1. NbMoS₄, sheet, uniaxial strain of +3% in the sheet plane, transverse to the shortest primitive vector, no Poisson relaxation: GFN1-xTB (tight binding) D(E) averaged from about 0.2 eV below to about 0.2 eV above E_F 0.902 states/eV per atom, strain energy per atom 6.354 meV per atom, uniaxial membrane stress (negative in compression) 1.953 N/m
2. NbSTe (P-6m2): PBEsol D(E) averaged from about 0.2 eV below to about 0.2 eV above E_F 1.167 states/eV per atom
3. WTiO₄ (Cmmm, orthorhombic): PBEsol D(E) averaged from about 0.2 eV below to about 0.2 eV above E_F 0.619 states/eV per atom
4. HfNbTi₂Si₄ (Pmm2, orthorhombic), at a pressure of 3 GPa: TPSS D(E) averaged from about 0.2 eV below to about 0.2 eV above E_F 0.564 states/eV per atom
5. Be₅Pd (F-43m, cubic), (110) plane strained biaxially by -1%: PBE D(E) averaged from about 0.2 eV below to about 0.2 eV above E_F 0.148 states/eV per atom, strain energy per atom 2.110 meV per atom, direction-averaged in-plane stress σ_ip (positive for tension) -3.777 GPa
6. NiCu (Pm-3m, cubic): LDA (remark: doubtful) D(E) averaged from about 0.2 eV below to about 0.2 eV above E_F 1.181 states/eV per atom, electron spin polarization in an energy window around E_F -29.37 %
7. ScNbTe₂ (P-3m1, trigonal): optB86b-vdW D(E) averaged from about 0.2 eV below to about 0.2 eV above E_F 0.492 states/eV per atom, avg. Fermi velocity v_F 2.632 10⁵ m/s
8. Fe₂CoPd (P4/mmm, tetragonal): LDA D(E) averaged from about 0.2 eV below to about 0.2 eV above E_F 0.999 states/eV per atom, avg. Fermi velocity v_F 3.552 10⁵ m/s, electron spin polarization in an energy window around E_F -61.75 %, largest atomic spin magnetic moment 2.697 Bohr magnetons
9. RhPtCuAl (F-43m, cubic): r2SCAN D(E) averaged from about 0.2 eV below to about 0.2 eV above E_F 0.591 states/eV per atom, avg. Fermi velocity v_F 4.502 10⁵ m/s
10. HfTaMoSi₆ (P2, monoclinic), +3.6% biaxial (100) strain at constant perpendicular cell length: AM05 D(E) averaged from about 0.2 eV below to about 0.2 eV above E_F 0.321 states/eV per atom
11. LaRh₂Ge₂ (I4/mmm, tetragonal), constrained to the LaNi₂Ge₂ lattice: LDA D(E) averaged from about 0.2 eV below to about 0.2 eV above E_F 0.650 states/eV per atom
12. AgAl₃ (P4/mmm, tetragonal), (001) plane strained biaxially by -2%: PBE (remark: doubtful) D(E) averaged from about 0.2 eV below to about 0.2 eV above E_F 0.348 states/eV per atom, avg. Fermi velocity v_F 9.797 10⁵ m/s, strain energy per atom 8.330 meV per atom
13. Ba₂TiTaO₆ (P4/mmm, tetragonal): r2SCAN D(E) averaged from about 0.2 eV below to about 0.2 eV above E_F 0.218 states/eV per atom, electron spin polarization in an energy window around E_F 37.00 %, largest atomic spin magnetic moment 0.405 Bohr magnetons
14. RuNiAl₂ (P4/mmm, tetragonal), [100]–[001] shear strain: +1.5%: PBEsol D(E) averaged from about 0.2 eV below to about 0.2 eV above E_F 0.346 states/eV per atom, avg. Fermi velocity v_F 5.351 10⁵ m/s, strain energy per atom 1.013 meV per atom, shearing stress (τ) 1.725 GPa
15. NbMoN2 (P-3m1): WC D(E) averaged from about 0.2 eV below to about 0.2 eV above E_F 0.388 states/eV per atom
16. CoPtCu (P3m1, trigonal), (0001) plane strained biaxially by +1.6%: LAK D(E) averaged from about 0.2 eV below to about 0.2 eV above E_F 0.669 states/eV per atom, avg. Fermi velocity v_F 4.529 10⁵ m/s, electron spin polarization in an energy window around E_F -53.15 %, largest atomic spin magnetic moment 2.169 Bohr magnetons
17. CaCdSn (P-62m, hexagonal): PBEsol D(E) averaged from about 0.2 eV below to about 0.2 eV above E_F 0.140 states/eV per atom
18. BaCaRu₂O₆ (Imm2, orthorhombic): r2SCAN D(E) averaged from about 0.2 eV below to about 0.2 eV above E_F 0.251 states/eV per atom, electron spin polarization in an energy window around E_F -98.51 %, largest atomic spin magnetic moment 1.066 Bohr magnetons
19. NbWS₄ (Cm, monoclinic), (100) plane strained biaxially by +1.2%: optB88-vdW D(E) averaged from about 0.2 eV below to about 0.2 eV above E_F 0.450 states/eV per atom
20. Hf4CN (I-4m2): PBEsol D(E) averaged from about 0.2 eV below to about 0.2 eV above E_F 0.392 states/eV per atom
21. KMnP (P4/nmm, tetragonal), at a pressure of 8 GPa: LDA (remark: not the ground state) D(E) averaged from about 0.2 eV below to about 0.2 eV above E_F 0.543 states/eV per atom, electron spin polarization in an energy window around E_F -24.74 %, largest atomic spin magnetic moment 1.260 Bohr magnetons; vs observed: KMnP (P4/nmm) at ambient pressure: ordered moment 3.96 μB (powder, for Mn, 12 K, neutron diffraction)
22. NiCu₄Al₅ (C2/m, monoclinic), constrained to the AgCu₄Al₅ lattice: PBE D(E) averaged from about 0.2 eV below to about 0.2 eV above E_F 0.258 states/eV per atom
23. LiIn3 (P63/mmc): rSCAN (remark: doubtful) D(E) averaged from about 0.2 eV below to about 0.2 eV above E_F 0.339 states/eV per atom
24. Ag₄PdNiSn₂ (Pm, monoclinic): PBE D(E) averaged from about 0.2 eV below to about 0.2 eV above E_F 0.429 states/eV per atom
25. TaMnP (P4/nmm, tetragonal), constrained to the VMnP lattice: AM05 D(E) averaged from about 0.2 eV below to about 0.2 eV above E_F 0.702 states/eV per atom, electron spin polarization in an energy window around E_F -31.76 %, largest atomic spin magnetic moment 0.826 Bohr magnetons
26. Ag₃Cu₃Al₂ (Pm, monoclinic), constrained to the Ag₃Cu₃Sn₂ lattice: PBE D(E) averaged from about 0.2 eV below to about 0.2 eV above E_F 0.336 states/eV per atom
27. Nb₂ZrTi₂N₅ (Cm, monoclinic): rev-vdW-DF2 D(E) averaged from about 0.2 eV below to about 0.2 eV above E_F 0.401 states/eV per atom
28. MoRe (Cmm2, orthorhombic): r2SCAN D(E) averaged from about 0.2 eV below to about 0.2 eV above E_F 0.842 states/eV per atom
29. Nb₆HgSn (Pm-3, cubic): PBEsol (remark: doubtful: the k-mesh, or the interpolation on it, may be too coarse) D(E) averaged from about 0.2 eV below to about 0.2 eV above E_F 1.540 states/eV per atom
30. shandite-type Ni3Sn2S2 (R-3m), at 10 GPa: PBEsol D(E) averaged from about 0.2 eV below to about 0.2 eV above E_F 0.463 states/eV per atom
31. Cu3Au-type TiPt₃, +1% biaxial (110) strain at constant perpendicular cell length: PBEsol (remark: doubtful: the k-mesh, or the interpolation on it, may be too coarse) D(E) averaged from about 0.2 eV below to about 0.2 eV above E_F 0.370 states/eV per atom
32. Sb3InO4Se2 (Amm2), at 16 GPa: PBEsol D(E) averaged from about 0.2 eV below to about 0.2 eV above E_F 0.069 states/eV per atom